Calculated properties

With r²SCAN with spin–orbit coupling, we obtain for K4GeO4 in P-1 a band gap Eg including spin-orbit coupling (r2SCAN) of 3.51 eV.
Calculations on C₇H₅AgN₂ in P2₁/c with r²SCAN with spin–orbit coupling yield a band gap Eg including spin-orbit coupling (r2SCAN) of 3.23 eV.
Calculations on Pb₃K₂Br₈ in C2/m with r²SCAN with spin–orbit coupling yield a band gap Eg including spin-orbit coupling (r2SCAN) of 2.92 eV.
With r²SCAN with spin–orbit coupling, we obtain for ScAgRbCl₅ in C2/c a band gap Eg including spin-orbit coupling (r2SCAN) of 2.92 eV.
Calculations on Ac₂TlNaTe₄ in P2/m with r²SCAN with spin–orbit coupling yield a band gap Eg including spin-orbit coupling (r2SCAN) of 1.47 eV.
Calculations on InNa₄SbO₆ in C2 with r²SCAN with spin–orbit coupling yield a band gap Eg including spin-orbit coupling (r2SCAN) of 3.12 eV.
With r²SCAN with spin–orbit coupling, we obtain for AuYBaTe₃ in Pnma a band gap Eg including spin-orbit coupling (r2SCAN) of 0.72 eV.
With r²SCAN with spin–orbit coupling, we obtain for Ruddlesden-Popper Ti₃Ca₄O₁₀ a band gap Eg including spin-orbit coupling (r2SCAN) of 2.87 eV.
With r²SCAN with spin–orbit coupling, we obtain for Ra₂AsBr in R3̄m a band gap Eg including spin-orbit coupling (r2SCAN) of 1.36 eV.
Calculations on Al₃YC₃ in P6₃/mmc with r²SCAN with spin–orbit coupling yield a band gap Eg including spin-orbit coupling (r2SCAN) of 0.22 eV.
Calculations on C₁₆H₁₂FeN₈ in C2/c with r²SCAN with spin–orbit coupling yield a band gap Eg including spin-orbit coupling (r2SCAN) of 1.52 eV.
With r²SCAN with spin–orbit coupling, we obtain for TaAg₃S₄ in Pmn2₁ a band gap Eg including spin-orbit coupling (r2SCAN) of 1.75 eV.
With r²SCAN with spin–orbit coupling, we obtain for Li2GeWO6 in R3 a band gap Eg including spin-orbit coupling (r2SCAN) of 3.23 eV.
Calculations on Ag₂TlAsS₄ in I222 with r²SCAN with spin–orbit coupling yield a band gap Eg including spin-orbit coupling (r2SCAN) of 0.91 eV.
Calculations on CaHgSiO₄·H₂O in Cc with r²SCAN with spin–orbit coupling yield a band gap Eg including spin-orbit coupling (r2SCAN) of 2.69 eV.
With r²SCAN with spin–orbit coupling, we obtain for β-GaSe in P6₃/mmc a band gap Eg including spin-orbit coupling (r2SCAN) of 1.48 eV. In experiments on it, the band gap is 2.0 eV.